Calculated properties

Q: What does PET-OMAD-S (machine-learned potential) give for FeSi-type RhSn (4.5 GPa)?
A: The volume per atom is 16.4 Å^3/atom.
As measured, RhSn (P213) at ambient pressure has a volume of 16.90 Å³/atom (diffraction).

Task: estimate the DFT-r2SCAN result for ScHf$_3$C$_2$Te$_2$ (P$\bar{3}$m1) (P$\bar{3}$m1 atomic arrangement with 17% mixed pairs).
Answer: volume per atom 17.7 Å^3/atom